First-principles data

EuAuAs(11-20) surface in P63/mmc, 8.8 Å thin film by HISS (remark: doubtful) -> calculated band gap 0.4 eV [measured: bulk EuAuAs (P63/mmc): band gap = 0 eV (metallic, no gap)]
Sc4IrCu2In in C2/m by HISS+SOC -> calculated band gap 0.0 eV